First-principles data

When triclinic ordered Hf0.125Ti0.875C2O6 (No. 2) is calculated with r2SCANh, the average volume per atom is 11.8 Å³ per atom.

We ran r2SCAN+U on monoclinic Mo2Y5LiO12 (No. 8) and found that its average volume per atom is 12.7 Å³ per atom.

We ran r2SCAN+rVV10 on CuZn2AlS4 (I-42m) and found that its average volume per atom is 18.8 Å³ per atom.

When hexagonal Ni2ZrSrAs2 (No. 194) is calculated with r2SCAN, the average volume per atom is 18.5 Å³ per atom.

When monoclinic In5Ru2Zr4 (No. 10) is calculated with r2SCAN, the average volume per atom is 21.2 Å³ per atom.

When Sr2Hf7O16 (R-3) is calculated with PBE0, the average volume per atom is 12.5 Å³ per atom.

When TiRuSi (Ima2) is calculated with r2SCAN, the average volume per atom is 14.1 Å³ per atom. Measurements on it find a volume of 14.16 Å³/atom (diffraction).

We ran r2SCAN on cubic TaBaO3 (No. 221) and found that its average volume per atom is 13.7 Å³ per atom.